Q: What does HSE06 hybrid DFT give for hafnium tantalum zirconium nitride (HfTa$_2$Zr$_3$N$_6$) (P$\bar{6}$m2)?
A: The electronic DOS in a window of about ±0.4 eV centered on the Fermi energy is 0.288 states/eV per atom.

Q: What does DFT (PBEsol) give for the Mg-Y-Au compound MgYAu$_2$ (P4/mmm)?
A: The electronic DOS in a window of about ±0.4 eV centered on the Fermi energy is 0.506 states/eV per atom.

Q: What does r2SCAN+D3(BJ)+SOC give for potassium lithium titanium sulfide (K$_2$Li$_2$TiS$_4$) (C222)?
A: The cell volume per atom is 23 Å^3/atom.

When NaO (P-62m) is measured, the volume is 12.40 Å³/atom (diffraction).
Q: What does BLYP give for sodium peroxide (NaO) (P4$_2$/mnm)?
A: The cell volume per atom is 16 Å^3/atom.

Q: What does r2SCAN meta-GGA give for the Ti-Cr-Mo compound Ti$_2$CrMo$_3$ (R$\bar{3}$m)?
A: The cell volume per atom is 16 Å^3/atom.

Q: What does DFT-LDA give for the Ba-Ca-La compound BaCa$_2$La (P4/mmm) (remark: doubtful: it includes the strain energy of another functional's geometry)?
A: The E$_{form}$ is 0.1 eV per atom.

Task: estimate the DFT (PBEsol) result for tellurium trioxide (TeO$_3$) (R$\bar{3}$c) (+3% uniaxial deformation along [0001]) (remark: without LO-TO splitting).
Answer: ω$_{max}$(Γ) 779 cm^-1

Task: estimate the HSE06+D3(BJ) result for SSe$_5$Te$_2$W$_4$ (P1).
Answer: E$_{form}$ -0.5 eV per atom

Task: estimate the DFT (PBEsol) result for ordered W$_{0.5}$Mo$_{0.5}$O$_3$ (R3m) (-1% uniaxial deformation along [0001]).
Answer: cell volume per atom 14 Å^3/atom

Task: estimate the r2SCAN meta-GGA result for AgAlSnS4 (I-4).
Answer: orientationally averaged refractive index in the long-wavelength limit 2.372 and Δn (n$_e$ − n$_o$) -0.039

Task: estimate the DFT (PBEsol) result for iron bismuth oxide (Fe$_2$Bi$_2$O$_7$) (C2/m).
Answer: magnetization M 0.5 μB per atom

Task: estimate the r2SCAN meta-GGA result for indium aluminum arsenide (InAl$_2$As$_3$) (Imm2).
Answer: unit-cell edge length a 4.107 angstrom, lattice constant b 12.32 angstrom, length of lattice vector c 5.819 angstrom, mass density 4.438 g/cm3, mean nearest-neighbour (NN) spacing 2.481 angstrom and distance from arsenic to the closest atom in its first coordination shell 2.450 angstrom

Q: What does r2SCAN+D3(BJ)-ATM give for yttrium niobate (YNbO$_4$) (I4$_1$/amd)?
A: The static ε$_r$ is 12.

Q: What does HSE06 hybrid DFT give for the Ti-Pd compound Ti$_5$Pd (Cmmm) (+1% uniaxial deformation along [100])?
A: The calculated band gap E$_g$ is 0.0 eV.

Q: What does r2SCAN+rVV10 give for Hf$_2$S$_2$Se$_4$Zr (C2/m)?
A: The mean Hf-site bond distance (CN = 6) is 2.607 angstrom.

Task: estimate the PET-OMAD-S (machine-learned potential) result for ditantalum silicide (Ta$_2$Si) (I4/mcm) (-1.5% (001) biaxial strain).
Answer: energy difference ΔE with respect to the unstrained lattice 6.621 meV atom⁻¹ and mean in-plane stress (negative in compression) -4.547 GPa

Task: estimate the r2SCAN meta-GGA result for the Sc-Mn-Ni-Rh compound Sc$_2$Mn$_2$NiRh$_3$ (Fmmm).
Answer: magnetization M 1.2 μB per atom

Q: What does DFT (PBEsol) give for cesium niobate (CsNbO$_3$) (P4mm)?
A: The calculated band gap E$_g$ is 1.6 eV.

Q: What does HSE06 hybrid DFT give for SiGeO4 (Cm)?
A: The calculated band gap E$_g$ is 6.6 eV.

Task: estimate the r2SCAN-L result for CaClI (P3m1).
Answer: calculated band gap E$_g$ 4.1 eV

Q: What does DFT-LDA give for manganese nickel copper nitride (MnNi$_2$CuN) (P4/mmm) (remark: not the ground state)?
A: The cell volume per atom is 10 Å^3/atom.

Task: estimate the DFT-LDA result for BeSTeZn (Pm) (remark: doubtful).
Answer: average ε$_∞$ 7.187 and orientationally averaged refractive index in the long-wavelength limit 2.681

As measured, C2H2O4 (P21/c) at ambient pressure has a volume of 9.81 Å³/atom (298 K, diffraction).
Q: What does rVV10 give for β-oxalic acid (at a pressure of 2 GPa)?
A: The cell volume per atom is 9 Å^3/atom.

Experimentally, BaTa2O6 (orthorhombic) has a band gap of 4.1 eV.
Q: What does HSE06 hybrid DFT give for BaTa2O6 (Pbam)?
A: The calculated band gap E$_g$ is 4.5 eV.

Q: What does r2SCAN meta-GGA give for the Nb-Fe compound Nb$_3$Fe (Fm$\bar{3}$m) (remark: doubtful: a missing or small moment may come from starting with too little spin, or none)?
A: The mass density is 8.775 g/cm3, the mean nearest-neighbour (NN) spacing is 2.740 angstrom, the unit-cell edge length a is 6.327 angstrom and the mean Fe-site bond distance (CN = 8) is 2.740 angstrom.

Q: What does MACE-MPA-0 (machine-learned potential) give for magnesium indium aluminum oxide (MgInAlO$_4$) (R3m)?
A: The lowest zone-center optical phonon frequency (negative if imaginary) is 118.9 cm^-1.

Task: estimate the DFT (PBEsol) result for the Hf-Pd-Ga compound HfPdGa (P$\bar{6}$m2).
Answer: electronic DOS in a window of about ±0.2 eV centered on the Fermi energy 0.604 states/eV per atom, Hill shear modulus 60.90 GPa, Young's modulus E in the Hill approximation 161.0 GPa, C$_{11}$ 278.5 GPa, C$_{12}$ 128.2 GPa and C$_{13}$ 104.7 GPa

Task: estimate the DFT-LDA result for the Nb-Mn-In compound NbMn$_4$In (F$\bar{4}$3m).
Answer: electronic DOS in a window of about ±0.2 eV centered on the Fermi energy 1.335 states/eV per atom, spin polarisation in the vicinity of the Fermi level 25.08 % and maximum site-projected spin moment 0.558 μ_B

Task: estimate the r2SCAN meta-GGA result for La2RhNiB2N2 (P-4m2).
Answer: unit-cell edge length a 3.774 angstrom, length of lattice vector c 7.567 angstrom, mass density 7.535 g/cm3 and mean nearest-neighbour (NN) spacing 1.909 angstrom

Task: estimate the r2SCAN meta-GGA result for Mn2CdZnO4 (I-42m) (on the lattice of Mg2CdZnO4).
Answer: electronic DOS in a window of about ±0.2 eV centered on the Fermi energy 0.107 states/eV per atom, spin polarisation in the vicinity of the Fermi level 87.68 % and maximum site-projected spin moment 4.126 μ_B

Q: What does optB88-vdW give for Cd4 S1 Se1 Te2 (Amm2)?
A: The highest Γ-point phonon frequency of the simulation cell is 237.5 cm^-1.

As measured, BaMgBiF (P4/nmm) has a band gap of 0.9 eV (LaOAgS-type (1111) tetragonal, powder, diffuse reflectance).
Q: What does HSE06 hybrid DFT give for barium magnesium bismuth fluoride (BaMgBiF) (P4/nmm)?
A: The calculated smallest direct gap is 1.541 eV.